First-principles data

| Crystal | Space group | Case | Theory | Calculated band gap [eV] | measured |
|---|---|---|---|---|---|
| rock-salt magnesium selenide | - | - | SCAN | 2.43 | MgSe (zincblende, F-43m): band gap 4.0 eV |
| ordered Mg$_{0.25}$Hg$_{0.75}$S$_{0.5}$Te$_{0.5}$ | R3m, rhombohedral | - | HISS+SOC | 0.00 | - |
| CoCuPd$_{8}$ intermetallic | Cmmm, orthorhombic | - | HSEsol | 0.00 | - |
| SrPtO3 | Imma | -1% biaxial strain in the (100) plane | HISS | 2.14 | - |
| ordered MgAl$_{0.5}$Ga$_{1.5}$O$_{4}$ | R-3m, rhombohedral | - | HISS | 6.44 | - |
| sodium tantalum bismuth oxide (Na$_{2}$TaBiO$_{6}$) | R3, rhombohedral | biaxially strained by +1.6% in the (10-10) plane | PBEsol | 1.10 | - |
| AuCu$_{3}$ intermetallic | P6$_{3}$/mmc, hexagonal | - | mBEEF | 0.00 | AuCu3 (Fm-3m): band gap 0 eV (a metal, no gap) |
| Hf$_{2}$IrAg intermetallic | P4/mmm, tetragonal | - | HISS+SOC | 0.00 | - |
| RbK3Zn2Se4 | Cm | - | EV93 | 2.88 | - |
| ordered Mg$_{0.6}$Cd$_{0.4}$ | C2/m, monoclinic | - | rev-vdW-DF2 | 0.00 | - |
| SrZrF6 | Fm-3m | - | r2SCAN0 | 10.63 | - |
| Sn$_{2}$Bi$_{2}$Te$_{2}$S$_{3}$ | Cm, monoclinic | - | HSE06 | 0.67 | - |
| TaRh intermetallic | Pnma, orthorhombic | - | HSE06 | 0.00 | TaRh (phase not stated): band gap 0 eV (a metal, no gap) |
| AlB4N5 | I-4m2 | -2.25% biaxial strain in the (001) plane | HSE06 | 4.47 | - |
| SrAsH | P2$_{1}$/m, monoclinic | biaxially strained by -1.6% in the (010) plane | HSE06 | 1.17 | - |
| Mg3CdAs8 | C222 | - | B1WC | 1.59 | - |
| yttrium nickel silicide (YNiSi) | P-6m2, hexagonal | - | HSE06 | 0.00 | - |
| scheelite-type BaWO4 | I41/a | at 4.5 GPa | r2SCAN+SOC | 5.18 | - |
| MgGaAlS$_{2}$Te$_{2}$ | P1, triclinic | - | PBEsol | 1.85 | - |
| C54 titanium disilicide | - | - | LDA (VWN) | 0.00 | band gap 0 eV (face-centred orthorhombic, a metal, no gap) |
| BaAgAuSiSe$_{4}$ | C2, monoclinic | - | HSE06 | 1.43 | - |
| MgZr$_{2}$Pd$_{3}$ intermetallic | P4/mmm, tetragonal | - | HSE06 | 0.00 | - |
| dicalcium germanate | Fddd, orthorhombic | - | HISS | 6.35 | - |
| ordered In$_{0.2}$Al$_{0.8}$As$_{0.2}$Sb$_{0.8}$ | R3m, rhombohedral | uniaxially strained by +0.75% along [11-20] | HSE06 | 0.50 | - |
| ordered Mn$_{3}$In$_{0.5}$Ga$_{0.5}$C | Fm-3m, cubic | - | LDA | 0.00 | - |
| K$_{3}$Br$_{2}$ClF$_{6}$ | C2/m, monoclinic | - | PBEsol | 2.78 | - |
| ordered MgS$_{0.25}$Se$_{0.5}$Te$_{0.25}$ | P-4m2, tetragonal | uniaxially strained by -1.6% along [110] | PBEsol | 1.83 | - |
| marcasite-type ruthenium diarsenide | Pnnm, orthorhombic | uniaxially strained by +1% along [001] | PBEsol | 0.42 | unstrained RuAs2 (Pnnm): optical gap 0.8 eV (powder, 295 K, approximate, diffuse reflectance) |
| calcium cadmium oxide (CaCdO$_{2}$) | R-3m, rhombohedral | - | HSE06 | 3.36 | Cd0.5Ca0.5O (alloy, Fm-3m): optical gap 2.83 eV |
| ordered Sr$_{0.5}$Ca$_{0.5}$O | P4/mmm, tetragonal | - | LDA | 3.10 | - |
| Cs$_{2}$Al$_{2}$P$_{2}$S | C2/m, monoclinic | - | HSE06 | 2.59 | - |
| Be2Zn3CdSe4Te2 | P1 | - | HSE06 | 2.42 | - |